Simulation summary

| Formula | Symmetry | System | Method | Remark | Result | measured |
|---|---|---|---|---|---|---|
| wurtzite-stannite Cu2CdSiS4 | - | - | r²SCAN | - | unit cell dimension a 7.611 Å; lattice constant b 6.440 Å; unit-cell parameter c 6.239 Å; calculated density 4.299 g/cm^3; average nearest-neighbor distance ⟨dNN⟩ 2.230 Å; min. Cu–1NN distance 2.292 Å | a = 7.6, b = 6.48, c = 6.25 Å (diffraction, on the paper's own axes), density = 4.27 g/cm³ (orthorhombic, X-ray density) |
| Cu2Ga2STe3 | C2 | +1% biaxial strain in the (001) plane | r²SCAN | - | lowest zone-centre optic mode frequency (negative when imaginary) 63.87 cm^-1 | - |
| TaGa2Al | I-4m2 | - | r²SCAN | - | enthalpy of formation -0.29 eV/atom | - |
| NiAs-type magnesium oxide | - | - | HSE06 | - | calculated VBM–CBM gap 4.75 eV | MgO (magnesia, Fm-3m): band gap = 7.8 eV |
| ScZrV2Bi2 | I4mm | on the lattice of ScZrV2Sb2 | PBEsol+DMFT | - | largest screened d-shell local moment in the paramagnetic phase 0.356 μB; max. d-shell μ_inst 1.934 μB; quasiparticle mass enhancement 1.321 | - |
| IrSiGe | Pmn21 | - | PET-OMat-S (machine-learned potential) | - | enthalpy of formation -0.34 eV/atom | - |
| Pd2AuIn3 | P-3m1 | - | r²SCAN | without LO-TO splitting | highest phonon wavenumber at q = 0 (without LO–TO splitting) 143 cm^-1 | - |
| Ti2HfMo2 | R-3m | on the lattice of Ti2TaMo2 | PBEsol | - | ρλ along the c-axis 6.035 10⁻¹⁶ Ω m² | - |